Calculated properties

Ce<sub>3</sub>Si<sub>5</sub> in #189 by r²SCAN (remark: the magnetic order is undecided) -> total magnetic moment per atom 0.4 μ_B/atom
Ti<sub>3</sub>CoB<sub>2</sub> in #38 by GGA-PBE (remark: metallic, and in good metals electrons carry most of the heat) -> Debye sound velocity 4.88 km/s, maximum sound velocity over all directions 8.48 km/s, min. single-crystal sound speed (all directions) 3.79 km/s, characteristic acoustic impedance of the polycrystalline material 41.5 MRayl, amorphous limit of the lattice thermal conductivity at 300 K from the Cahill model 1.38 W/mK
CuCdBS<sub>3</sub> in #9 by HSEsol -> V/N 17 Å³/atom
TlFeO2 in R-3c, no. 167 by r2SCAN+rVV10 -> highest magnetic moment on any atom 3.48 μB, saturation magnetisation μ_0M_s 0.00 T, FM stabilisation energy against the most favourable competing order -451.3 meV per magnetic atom
Ca<sub>2</sub>CuO<sub>2</sub>Br<sub>2</sub> in #139 by r2SCAN+rVV10 -> total magnetic moment per atom 0.0 μ_B/atom
NbMn<sub>3</sub>B<sub>4</sub> in #6 by r²SCAN -> density 6.62 g/cm³, cohesive energy per atom 5.58 eV per atom, N(E<sub>F</sub>) 0.358 per eV per atom
RbCr<sub>2</sub>Cl<sub>5</sub> in #65 by r2SCAN+U+rVV10 -> formation enthalpy -1.6 eV per atom
W<sub>2</sub>RuB in #63 by r²SCAN -> total magnetic moment per atom 0.0 μ_B/atom
BaCdTe<sub>2</sub> in #122 by r2SCAN+rVV10 -> V/N 37 Å³/atom
Th3CoNi2Al3 in P-62m by r²SCAN -> density 9.17 g/cm³, formation energy with respect to competing phases 6 meV per atom, cohesive energy per atom 5.27 eV per atom, N(E<sub>F</sub>) 0.74 per eV per atom
Li4Sr3Si2N6 in C2/m by r²SCAN -> formation enthalpy -1.1 eV per atom
VCl3 in R-3 by r²SCAN -> V/N 25 Å³/atom; vs lab value: volume 22.62 Å³/atom (diffraction)
Fe<sub>2</sub>ClF<sub>5</sub> in #44 by r2SCAN+U -> highest magnetic moment on any atom 4.03 μB, saturation magnetisation μ_0M_s 0.00 T, FM stabilisation energy against the most favourable competing order -136 meV per magnetic atom
wurtzite beryllia by PBEsol, Reuss's bound at 300 K -> B<sub>R</sub> (300 K, PBEsol) 207 GPa; vs lab value: bulk modulus 249 GPa (wurtzite (B4), 300 K, ultrasonic)
Ti<sub>2</sub>HgC in #194 by r²SCAN -> formation enthalpy -0.7 eV per atom
HfZrO4 in I-4m2 by r²SCAN -> density 6.51 g/cm³, cohesive energy per atom 7.63 eV per atom
Ca<sub>2</sub>FeAlO<sub>5</sub> (C4AF) in #46 by r²SCAN -> highest magnetic moment on any atom 3.56 μB, saturation magnetisation μ_0M_s 0.00 T, FM stabilisation energy against the most favourable competing order -169 meV per magnetic atom
tavorite lithium iron fluorosulphate in #2 by r2SCAN+U -> formation enthalpy -2.0 eV per atom
SrCd2I6 in P-3m1 by r2SCAN+rVV10 -> theoretical energy band gap 2.7 eV
KNaSe in #129 by r2SCAN+rVV10 -> density 2.76 g/cm³, cohesive energy per atom 2.89 eV per atom
SrCu<sub>2</sub>Sb<sub>2</sub> in #129 by r2SCAN+rVV10 -> formation enthalpy -0.5 eV per atom
NaCl-type thorium nitride by r²SCAN -> total magnetic moment per atom 0.0 μ_B/atom
CsCo<sub>2</sub>O<sub>4</sub> in #82 by r2SCAN+U -> density 3.83 g/cm³, formation energy with respect to competing phases 138 meV per atom
Li<sub>2</sub>YVN<sub>3</sub> in #12 by r2SCAN+rVV10 -> total magnetic moment per atom 0.0 μ_B/atom